First-principles data

zirconium nickel stannide half-Heusler | MACE-MPA-0+D3(BJ) (machine-learned potential) | longitudinal sound speed in the polycrystalline material: 5.570 km s⁻¹ | isotropic aggregate VS: 2.995 km s⁻¹ | Debye temperature ΘD from the average sound velocity: 374.5 K [experiment: Debye temperature = 398 K (from elastic constants, speeds of sound)]